First-principles data

| compound | space group | system | theory | remark | result | experiment |
|---|---|---|---|---|---|---|
| InSn | P4/mmm | at 1 GPa | MACE-MPA-0 (machine-learned potential) | doubtful: it relaxed to a cell whose proportions differ from the given one's by over 8% | lowest zone-centre optic mode frequency (negative when imaginary) 34.08 cm⁻¹ | - |
| SrIrNiB2 | I-4m2 | - | r²SCAN | - | atomic volume 14.9 Å3/atom | - |
| InGa5N5Sb | P3m1 | - | HISS | - | N(E) within ~0.4 eV of E_F 0.075 states/eV per atom | - |
| CaBi2 | Cmcm | - | r²SCAN | - | atomic volume 31.2 Å3/atom | volume 30.82 Å³/atom (diffraction) |
| niobium subcarbide (Nb2C) | P-3m1 | - | PBEsol | - | phonon-limited in-plane resistivity ρ_ab at 300 K 35.98 μΩ·cm; phonon-induced electrical resistivity in the c direction at 300 K 33.95 μΩ·cm; dimensionless electron–phonon coupling λ_el-ph 0.414; electronic MFP λ_e (T = 300 K) 6.969 nm | Nb2C (hcp, P63/mmc): resistivity 65 μΩ cm (298 K) |
| InGa3NAs3 | Pm | (010)-plane biaxial strain: +3%, cell clamped out of plane | HSEsol | - | N(E) within ~0.2 eV of E_F 0.024 states/eV per atom; energy difference ΔE with respect to the unstrained lattice 23.64 meV/atom; mean biaxial stress (tension positive) 5.855 GPa | - |
| Rh7Sn | Fm-3m | - | PBEsol | - | room-temperature resistivity 9.0 μΩ·cm | - |
| GaAl4P5 | I-4m2 | - | PBEsol | - | formation enthalpy -0.54 eV/atom | - |
| MgTiPdIn | P4mm | fixed MgTiCuIn cell | HSEsol | - | theoretical bandgap 0.00 eV | - |
| NbCrN | P4/nmm | - | HSE06 | - | atomic volume 10.9 Å3/atom | volume 11.36 Å³/atom (diffraction) |
| Fe3Ni3SbAs2 | P-62m | - | PBEsol | not the ground state | bulk elastic modulus 152 GPa | - |
| Pb2Sn2Te2SSe | Cm | - | PET-OMAD-S (machine-learned potential) | - | formation enthalpy -0.39 eV/atom | - |
| Mg2Cd4S3Se3 | P3m1 | external pressure of 1.5 GPa | r2SCAN-L | - | atomic volume 25.5 Å3/atom | - |
| strontium dioxide (SrO2) | Cmcm | -1% uniaxial strain parallel to [100] | PBEsol | - | lowest zone-centre optic mode frequency (negative when imaginary) 99.38 cm⁻¹; average high-frequency dielectric constant 2.868; zero-frequency electronic refractive index (directional average) 1.693 | - |
| CsAu2RhCl6 | R-3 | - | MACE-MPA-0 (machine-learned potential) | - | formation enthalpy -0.76 eV/atom | - |
| CuBiO2 | C2/m | - | HSE06 | - | theoretical bandgap 2.29 eV | - |